First-principles data

Formula, Symmetry, Method, E_form [eV per atom], observed
intermetallic YAgSn, #216, r2SCAN, -0.62, -
sodium zirconate, #70, r2SCAN, -2.81, "Na2ZrO3 (C2/c): formation enthalpy -1686 kJ/mol (powder, 298.15 K, hydrofluoric-acid solution calorimetry)"